Computed values

| formula | space group | case | measured | functional | result |
|---|---|---|---|---|---|
| Li4Ba2SrCaBi4 | C2/m, No. 12 | - | - | HSE06 | computed lowest direct bandgap 1.110 eV |
| Cs3RbK2As2 | P3m1 | on the lattice of Cs3RbK2Sb2 | - | HSEsol | computed lowest direct bandgap 0.386 eV |
| Na2ScAsSe2S2 | P2/m | - | - | HSE06 | computed lowest direct bandgap 2.227 eV; directionally averaged hole effective mass (harmonic mean) 0.390 mₑ |
| NaSbS2 | C2/m, No. 12 | +3% equibiaxial strain in (001) | NaSbS2 (alloy, Fm-3m): smallest direct gap = 2.0 eV (film, optical absorption) | HSE06@PBE | computed lowest direct bandgap 0.869 eV |
| C5H5FIN | P2_1/m, No. 11 | P = 4.5 GPa | - | DD-RSH-CAM | computed lowest direct bandgap 3.832 eV |
| wurtzite ZnO | P6_3mc, No. 186 | -2.4% equibiaxial strain in (10-10) | unstrained ZnO (P63mc): band gap = 3.2 eV (300 K) | r2SCANh | computed lowest direct bandgap 2.107 eV |
| HfSn5N8 | R-3m, No. 166 | - | - | AK13 | computed lowest direct bandgap 1.249 eV |
| TeCl | P-1, No. 2 | - | - | HSE06@PBE | computed lowest direct bandgap 1.591 eV |
| GaAlN2 | C2/m, No. 12 | - | - | r2SCAN | computed lowest direct bandgap 0.967 eV |
| Lu2O2Se | P-3m1 | - | - | HSE06 | computed lowest direct bandgap 3.077 eV |
| BiF3 | P6_3/mmc, No. 194 | - | - | LDA | computed lowest direct bandgap 5.141 eV |
| SrSn3Ti4O12 | Amm2, No. 38 | - | - | evGW0@PBEsol | computed lowest direct bandgap 3.530 eV |
| B3 BeS | - | +1.5% (111) biaxial strain, out-of-plane dimension fixed | - | HSE06 | computed lowest direct bandgap 6.663 eV; directionally averaged hole effective mass (harmonic mean) 0.466 mₑ; strain energy 4.870 meV/atom; average in-plane normal stress (+ tensile, − compressive) 3.591 GPa |
| Na5NpO6 | C2/m | +0.75% biaxial strain in the (100) plane | - | DD-RSH-CAM | computed lowest direct bandgap 5.639 eV |
| Pb2CdS2Se | Imm2, No. 44 | - | - | HSE06 | computed lowest direct bandgap 1.605 eV; directionally averaged hole effective mass (harmonic mean) 0.253 mₑ |
| C16H4Cl4N4 | P-1, No. 2 | - | - | rVV10 | computed lowest direct bandgap 1.571 eV |
| SrO | P6_3/mmc, No. 194 | - | SrO (NaCl type, Fm-3m): smallest direct gap = 5.79 eV (single crystal, 2 K, direct gap at X point) | r2SCAN | computed lowest direct bandgap 3.659 eV |
| Cd2MgS3 | I4/mmm, No. 139 | - | - | PBEsol | computed lowest direct bandgap 1.555 eV |
| LiAlC | P63/mmc | - | - | GW (G0W0@PBE) | computed lowest direct bandgap 2.796 eV |
| CaSeO3 | P2_1/c, No. 14 | +1.5% equibiaxial strain in (010) | - | r2SCANh | computed lowest direct bandgap 5.778 eV |
| C7H4BrNS | P21 | - | - | rVV10 | computed lowest direct bandgap 2.301 eV |
| Ca2ScTaO6 | Fm-3m, No. 225 | keeping the Ca2ScBiO6 lattice | - | DD-RSH-CAM | computed lowest direct bandgap 5.772 eV |
| CaGa2S4 | I4/m, No. 87 | - | CaGa2S4 (orthorhombic, Fddd): band gap = 4.2 eV | HSE06 | computed lowest direct bandgap 4.086 eV |
| La2Y3ScO9 | P3m1 | - | - | HSE06 | computed lowest direct bandgap 5.067 eV |